DFT results

formula & symmetry & system & method & remark & result & observed \\
\hline
orthorhombic AgCsO₂ & Pmmm & - & DFT-r2SCAN & - & electron effective mass 0.88 m_0 & - \\
HfZr6N7 & R-3m & at 12 GPa & DFT-PBEsol & - & average volume per atom 11 Å³ per atom & - \\
rhombohedral SbTlF₆ & R3̄ & - & HSEsol & doubtful & harmonic average of the effective mass of holes over crystal directions 6.929 m_0 & - \\
rhombohedral MoTiHfS₆ & R3 & - & DFT-PBEsol & doubtful: it includes the strain energy of another functional's geometry & E_form -1.2 eV/atom & - \\
CH3SiNO & Pnma & - & DFT-PBEsol & - & harmonic average of the effective mass of holes over crystal directions 2.532 m_0 & - \\
Au2MgSiSeTe3 & P1 & - & TPSSh & - & computed E_gap 1.4 eV & - \\
Ir3Fe3Pd & Cmcm & at 6 GPa & TM & - & computed E_gap 0.0 eV & - \\
hexagonal uranium trioxide & P6/mmm & - & DFT-PBEsol & - & E_form -3.0 eV/atom & UO3 (γ): formation enthalpy -1223.8 kJ/mol (298.15 K) \\
Ti6VCrMn8 & I4/mmm & - & DFT-HSE06 & - & average volume per atom 12 Å³ per atom & - \\
tetragonal Fe₄PdCo₂ & I4mm & -1.6% equibiaxial strain in (110) & DFT-r2SCAN & - & density of states N(E) averaged over approximately EF ± 0.2 eV 0.491 states/eV per atom; DOS spin polarization near EF -51.43 %; max. atomic spin moment ms 3.096 μB; strain-induced change in total energy 6.436 meV/atom; mean in-plane stress σ∥ (positive = tensile) -5.725 GPa & - \\
4H-silicon carbide & - & under +4.5% shear between [11̄00] and [112̄0] & TASK & - & harmonic average of the effective mass of holes over crystal directions 0.639 m_0 & unstrained SiC (4H, P63mc): hole mass 1 m_e (density-of-states) \\
MnPd4Pt & C2/m & +1% biaxial strain in the (001) plane & DFT-PBEsol & - & average volume per atom 15 Å³ per atom & - \\
tetragonal In₃Y₆O₂ & I4/mmm & +2.4% equibiaxial strain in (001) & DFT-PBEsol & - & density of states N(E) averaged over approximately EF ± 0.4 eV 0.502 states/eV per atom; strain-induced change in total energy 10.18 meV/atom; mean in-plane stress σ∥ (positive = tensile) 2.855 GPa & - \\
trigonal Ti₃SbO₂ & P3̄m1 & external pressure of 6 GPa & SOGGA11 & - & average volume per atom 13 Å³ per atom & - \\
CsCl-type rhodium aluminide & - & - & DFT-r2SCAN & - & average volume per atom 13 Å³ per atom & - \\
trigonal barium titanium selenide & P3m1 & under +4.5% shear between [0001] and [112̄0] & GW (G0W0 from PBEsol) & - & computed E_gap 1.1 eV & unstrained BaTiSe3 (P31c): band gap 0.2 eV (lowest absorption edge in polarised infrared transmission) \\
rhombohedral MoV₂NiO₆ & R3 & - & DFT-r2SCAN & not the ground state & magnetic moment 0.2 μB per atom & - \\
monoclinic GaAlZnSe₂Te₂ & C2 & - & DFT-HSE06 & - & computed Eg (direct) 2.215 eV; harmonic average of the effective mass of holes over crystal directions 0.278 m_0 & - \\
tetragonal Pb₂Tl₂KCs & P4mm & - & PET-MAD-S 1.6 (machine-learned potential) & - & average volume per atom 40 Å³ per atom & - \\
Ca6SnSiO2 & P4/mmm & -2.4% biaxial strain in the (110) plane & DFT-PBEsol & - & average volume per atom 20 Å³ per atom & - \\
cubic La₃GeN & Pm3̄m & - & DFT-r2SCAN & - & density of states N(E) averaged over approximately EF ± 0.2 eV 0.620 states/eV per atom & - \\
rhombohedral BiCa₂SbO₆ & R3̄ & - & DFT-HSE06 & - & computed Eg (direct) 4.198 eV; optical transition energy (median) 8.860 eV & - \\
PdAuIn4 & P4/mmm & - & PET-OMat-S (machine-learned potential) & without LO-TO splitting & highest Γ-point phonon frequency 155 cm^-1 & - \\
trigonal Mo₂ReSe₄Te₂ & P3m1 & - & HSEsol & doubtful & max. atomic spin moment ms 0.931 μB & - \\
tetragonal Pd₅Pt₂Fe₂Mn & P4mm & -2.4% (001) biaxial strain, out-of-plane dimension fixed & DFT-PBEsol & doubtful & strain-induced change in total energy 24.87 meV/atom & - \\
trigonal WHf₂S₂Se₄ & P3m1 & +1.2% uniaxial deformation along [11̄00] & r2SCAN+rVV10 & - & average volume per atom 23 Å³ per atom & - \\
Zr5Si4 & R-3m & - & DFT (LDA) & - & density of states N(E) averaged over approximately EF ± 0.2 eV 0.359 states/eV per atom & - \\
rhombohedral cesium hexafluoroosmate(V) & R3̄m & +0.5% uniaxial deformation along [11̄00] & OFR2 & doubtful & electron effective mass 5.80 m_0 & - \\
trigonal ZnCd₂S₂Te & P3m1 & -1.5% uniaxial deformation along [11̄00] & Stillinger-Weber (force field) & - & strain-induced change in total energy 1.695 meV/atom; uniaxial stress σ (positive in tension) -1.418 GPa & - \\
pyrochlore bismuth stannate & - & +1% uniaxial deformation along [110] & DFT-r2SCAN & - & optical transition energy (median) 6.523 eV; strain-induced change in total energy 0.740 meV/atom; uniaxial stress σ (positive in tension) 2.028 GPa & - \\
CsSiN & P4/nmm & - & DFT-PBEsol & without LO-TO splitting & highest Γ-point phonon frequency 1138 cm^-1 & - \\
orthorhombic Ag₄RbFr₃ & Pmmm & - & DFT-r2SCAN & - & E_form 0.2 eV/atom & - \\